Crystal  Space group  Case  Theory  Remark  Result  measured
TiSn<sub>3</sub>O<sub>8</sub>  I-42m  -  GW (G0W0 from PBE)  -  calculated lowest direct band-gap energy E<sub>dir</sub> 2.827 eV  -
AgAlSSe  Cc  +1.5% (010) biaxial strain  MACE-MPA-0 (machine-learned potential)  -  cell volume per atom 24.0 A^3/atom  -
PbHgSeTe  R3m  -  r²SCAN  -  cell volume per atom 30.1 A^3/atom  -
Cs2Pb2Cl3Br3  Pmmm  -  PBEsol  -  crystallographic density D<sub>x</sub> 4.490 g/cm3; nearest-neighbor distance averaged over all atoms 3.087 angstrom; unit-cell parameter a 5.600 angstrom; length of lattice vector b 5.880 angstrom; unit-cell edge length c 11.53 angstrom  -
half-Heusler HfCoBi  F-43m  -  PBEsol  -  bulk elastic modulus 139 GPa  -
WRe<sub>7</sub>  Pmmm  uniaxially strained by +3% along [100]  PBEsol  -  unit-cell parameter a 2.836 angstrom; length of lattice vector b 5.486 angstrom; unit-cell edge length c 7.691 angstrom; crystallographic density D<sub>x</sub> 20.64 g/cm3; nearest-neighbor distance averaged over all atoms 2.721 angstrom; shortest W–neighbor distance in the first coordination shell 2.743 angstrom  -
Ba<sub>2</sub>NiWSe<sub>6</sub>  Fm-3m  -  LDA  -  calculated band gap E<sub>g</sub> 0.00 eV  -
Sc<sub>2</sub>Ga<sub>2</sub>AlN<sub>5</sub>  I4mm  -  PET-OMat-S (machine-learned potential)  -  formation energy from the elements -1.00 eV per atom  -
Ni<sub>5</sub>Zn<sub>4</sub>Si  P4/mmm  -  revTPSS  -  calculated band gap E<sub>g</sub> 0.00 eV  -
ordered In0.25Ga0.25Al0.5N  P3m1, No. 156  -  PET-MAD-S 1.6 (machine-learned potential)  -  formation energy from the elements -0.94 eV per atom  -
LiPOS  P3m1  -  PBEsol  -  formation energy from the elements -0.77 eV per atom  -
FeCo<sub>2</sub>B  Pnma  -  PBEsol  -  formation energy from the elements -0.25 eV per atom  -
NiCu<sub>5</sub>  C2/m  -1.5% (001) biaxial strain  PBEsol  -  unit-cell parameter a 4.273 angstrom; length of lattice vector b 7.414 angstrom; unit-cell edge length c 4.365 angstrom; crystallographic density D<sub>x</sub> 9.534 g/cm3; nearest-neighbor distance averaged over all atoms 2.463 angstrom; shortest Ni–neighbor distance in the first coordination shell 2.469 angstrom  -
GaAlO3  R3c  -  GW (G0W0 from PBEsol)  -  calculated lowest direct band-gap energy E<sub>dir</sub> 6.260 eV  GaAlO3 (alloy, R-3c): band gap = 6.45 eV (film, XPS energy-loss onset)
GaAlN<sub>2</sub>  P3m1  -  LDA  -  total energy with respect to the Pmn21 structure 3.14 meV per atom  -
SnWSeTe<sub>3</sub>  P3m1  P = 2 GPa  r²SCAN  -  DOS within ~0.2 eV of E<sub>F</sub> 0.384 states/eV per atom  -
TiO<sub>2</sub>  Pnma  +4.5% (010) biaxial strain  MACE-MPA-0 (machine-learned potential)  doubtful  cell volume per atom 18.3 A^3/atom  unstrained TiO2 (P42/mnm): volume = 10.39 Å³/atom (300 K, diffraction)
LaYAl<sub>2</sub>O<sub>6</sub>  R32  -1% (0001) biaxial strain  LAK  -  cell volume per atom 10.6 A^3/atom  -
Ca<sub>2</sub>SnTiO<sub>6</sub>  Pmm2  -  SevenNet-l3i5 (machine-learned potential)  -  cell volume per atom 13.0 A^3/atom  -
RuNi<sub>3</sub>Si<sub>4</sub>  Pm  -  MS2  -  DOS within ~0.2 eV of E<sub>F</sub> 0.206 states/eV per atom  -
Ag<sub>3</sub>Sb  Pm-3m  P = 10 GPa  PBEsol  -  calculated band gap E<sub>g</sub> 0.00 eV  Ag3Sb (phase not stated) at ambient pressure: band gap = 0 eV (metallic, no gap)
Ti<sub>4</sub>CdSnC<sub>2</sub>  P-6m2  in the Zr<sub>4</sub>CdSnC<sub>2</sub> lattice  LDA  -  nearest-neighbor distance averaged over all atoms 2.441 angstrom; mean bond length between the Ti site and its 3 nearest neighbours 2.186 angstrom  -
PdFe  Pm-3m  in the CoFe lattice  PW91  -  DOS within ~0.2 eV of E<sub>F</sub> 1.355 states/eV per atom; avg. Fermi velocity v<sub>F</sub> 3.360 10⁵ m/s; degree of spin polarisation around E<sub>F</sub> -55.20 %; largest atomic spin magnetic moment 2.498 μB  unstrained PdFe (CuAuI type, P4/mmm): ordered moment = 2.85 μB (for Fe)
ZnSnS<sub>2</sub>  Pm  -  mBJ  -  m<sub>h</sub>* (harmonic average over directions) 0.553 m_e  -